Calculated properties

- anti-CdCl2-type Cs2O in R-3m, No. 166: PBEsol theoretical minimum direct energy gap 1.516 eV; vs observed: smallest direct gap = 2.2 eV (powder, 4.2 K, optical absorption)